- fergusonite TaYO$_{4}$ (space group C2/c, #15): MS0 volume 12.4 Å³/atom [measured: TaYO4 (P2/c): volume 12.25 Å³/atom (diffraction)]
- orthorhombic gallium aluminum indium phosphide Ga$_{2}$AlIn$_{4}$P$_{7}$ (space group Imm2, #44): HSE highest zone-centre vibration of the computed cell 435.4 cm⁻¹, energy of mixing from Ga2Al5P7 and Ga2In5P7 in the Imm2 structure -0.729 meV/atom